DFT results

## rhombohedral PbB2SnO6 (R-3, #148), neutral Pb antisite on the Sn site (PbSn), 40-atom simulation cell
HSE06@PBE results
computed largest eigenvalue gap in the neighborhood of the Fermi level: 3.263 eV
computed gap between the highest occupied and lowest unoccupied levels: 3.263 eV

## trigonal Al4PBi2Sb (P3m1, #156), (11-20)-oriented surface, film thickness 6.5 Å
DFT (PBE) results
conduction band minimum below the vacuum level: 4.39 eV

## tetragonal SrCo2P2 (I4/mmm, #139), (101)-oriented surface, film thickness 7.1 Å
DFT (r2SCAN) results
mean density of states in a window of roughly ±0.2 eV centred on EF: 0.484 states/eV per atom
largest single-site spin moment (m_max): 0.011 μB

## wurtzite tin carbide
optB88-vdW results
computed largest eigenvalue gap in the neighborhood of the Fermi level: 0.774 eV
computed gap between the highest occupied and lowest unoccupied levels: 0.774 eV

## cubic gadolinium dodecaboride (GdB12) (Fm-3m, #225)
SevenNet-0 (machine-learned potential) results
volume: 8.2 Å3/atom

## trigonal Li5In4 (P-3m1, #164)
PET-OMAD-S (machine-learned potential) results
volume: 18.8 Å3/atom

## 1T-hafnium disulfide, 2D slab, number of layers: 1
hybrid DFT (HSE06) results
computed band gap: 2.03 eV
experimental value: bulk HfS2 (CdI2-type layered hexagonal, P-3m1): band gap 2.01 eV (single crystal, 300 K, optical absorption)

## monoclinic Na2LiSc3N3Cl3 (Cm, #8)
PET-MAD-S 1.6 (machine-learned potential) results
isotropic shear modulus μ (Hill approximation): 44.74 GPa
Hill Young's modulus EH: 108.9 GPa
largest normal-mode wavenumber at the simulation cell's Brillouin-zone center: 577.6 cm-1
ΔH_mix relative to NaScNCl (R3m) and LiScNCl (R3m): 3.419 meV/atom
isotropic Poisson ratio (VRH): 0.217
longitudinal sound velocity vl (polycrystalline): 6.423 km s⁻¹

## In2GaPAs2 (Cm), (010) surface, 6.2 Å film
DFT (PBEsol) results
conduction band minimum below the vacuum level: 4.67 eV

## B3 zinc oxide, (110)-oriented surface, film thickness 11.5 Å
PW91 results
computed direct band gap: 1.097 eV
experimental value: bulk ZnO (zinc blende, F-43m): band gap 3.27 eV

## KAgO2 (Cmcm), Sr substituting for K, 25% Sr
hybrid DFT (HSE06) results
computed gap between the highest occupied and lowest unoccupied levels: 0.157 eV
net magnetic moment of the simulation cell (spin only): 0.997 μB
largest single-site spin moment (m_max): 0.239 μB

## MgZn2SeTe2 (Imm2), (100) surface, 6.4 Å film
DFT (PBEsol) results
E_surf: 0.36 J/m^2

## orthorhombic Ag2GeS3 (Cmc21, #36), (100)-oriented surface, film thickness 11.7 Å
DFT (PBEsol) results
ionisation energy: 5.60 eV

## rutile manganese(II) fluoride, neutral Li interstitial defect (Li_i), 24-atom simulation cell
MS2 results
computed largest eigenvalue gap in the neighborhood of the Fermi level: 2.345 eV
computed gap between the highest occupied and lowest unoccupied levels: 0.000 eV
experimental value: undoped MnF2 (rutile, P42/mnm): band gap 9.0 eV

## orthorhombic dinickel germanide, (010)-oriented surface, film thickness 7.7 Å
DFT (PBE) results
E_surf: 1.51 J/m^2

## monoclinic HfZrSi2O8 (Cm, #8), vanadium replacing Si (site 2 of 2), doped with 12.5% vanadium
LDA+U results
net magnetic moment of the simulation cell (spin only): 1.002 μB
largest single-site spin moment (m_max): 0.975 μB

## WMoS4 (P-6m2), P substituting for S (next to 3 Mo), 25% P
DFT (PBE) results
computed largest eigenvalue gap in the neighborhood of the Fermi level: 0.291 eV
computed gap between the highest occupied and lowest unoccupied levels: 0.000 eV
experimental value: undoped WMoS4 (alloy, P63/mmc): band gap 1.4 eV (photoluminescence at ambient conditions)

## ZrAl3, (100) film, about 8 Å thick, with Ir for the outermost Al
r²SCAN+rVV10 results
workfunction: 4.21 eV

## monoclinic ordered CaI1.5Br0.5 (C2/m, #12)
DFT (r2SCAN) results
remark: doubtful
directionally averaged hole effective mass (harmonic mean): 1.108 m0

## orthorhombic TaNb3Se16I2 (I222, #23)
DFT (PBE) results
remark: doubtful: it includes the strain energy of another functional's geometry
formation energy: -0.57 eV per atom

## RuAg2 (Fm-3m), (111) surface, 10.8 Å film
PET-OMat-S (machine-learned potential) results
E_surf: 0.77 J/m^2

## cobalt(II) oxide (CoO), thin (001)-oriented layer, approx. thickness 12 Å, Mg instead of the outermost Co
DFT (PBEsol) results
workfunction: 2.92 eV

## orthorhombic RbNaLi2O2 (Pmn21, #31), (100)-oriented surface, film thickness 6.9 Å
DFT (PBE) results
remark: doubtful: it includes the strain energy of another functional's geometry
E_surf: 0.46 J/m^2

## LiBO2 (I-42d), (110) surface, 6.0 Å film
HSE06@PBE results
computed direct band gap: 7.267 eV
experimental value: bulk LiBO2 (P21/c): optical gap 7.56 eV (vacuum-UV transmission cutoff)

## trigonal ordered GaTe0.5Se0.5 (P3m1, #156)
DFT-LDA results
remark: doubtful: it includes the strain energy of another functional's geometry
formation energy: -0.41 eV per atom

## monoclinic TiSnS2Se2 (Cm, #8), 2D slab, number of layers: 1
DFT-LDA results
remark: doubtful: it includes the strain energy of another functional's geometry
cleavage energy: 0.19 J/m^2

## orthorhombic Nb2VSi6 (C222, #21), (001)-oriented surface, film thickness 19.5 Å
DFT (PBEsol) results
workfunction: 3.94 eV

## orthorhombic ordered W0.5Mo0.5Te2 (Pmn21, #31), 2D slab, number of layers: 1
r²SCAN+D3(BJ) results
mean nearest-neighbour (NN) spacing: 2.738 angstrom
separation of the outermost nuclei along the surface normal: 4.130 angstrom
cell parameter a: 3.478 angstrom
b-axis length: 6.296 angstrom

## rhombohedral Cd2PCl (R3m, #160), (11-20)-oriented surface, film thickness 4.3 Å
WC results
computed direct band gap: 2.440 eV

## tetragonal LaNiSi (I41md, #109)
PET-OMat-S (machine-learned potential) results
formation energy: -0.72 eV per atom

## hexagonal Be3Ga (P-6m2, #187), neutral Be antisite on the Ga site (BeGa), 48-atom simulation cell
DFT (PBE) results
mean density of states in a window of roughly ±0.4 eV centred on EF: 0.220 states/eV per atom

## monoclinic W4S4Se3Te (Pm, #6)
DFT-LDA results
remark: doubtful: it includes the strain energy of another functional's geometry
formation energy: -0.75 eV per atom